Simulation summary

| Crystal | Space group | Method | Result | experiment |
|---|---|---|---|---|
| Cs$_{2}$CeBr$_{6}$ | Fm-3m, cubic | DFT-r2SCAN | density 4.19 g/cm³; energy above competing phases -58 meV/atom; cohesive energy 3.48 eV/atom | - |
| Cs$_{3}$TaS$_{4}$ | Pnma, orthorhombic | DFT-HSE06 | volume 37.4 Å³/atom | volume 35.46 Å³/atom (153 K, diffraction) |
| CsCl-type NaF | - | DFT-HSE06 | volume 11.2 Å³/atom | NaF (Fm-3m): volume 12.49 Å³/atom (341 K, diffraction) |
| CdZnCl$_{4}$ | Pmn2$_{1}$, orthorhombic | r2SCAN+rVV10 | density 3.72 g/cm³; cohesive energy 2.75 eV/atom | - |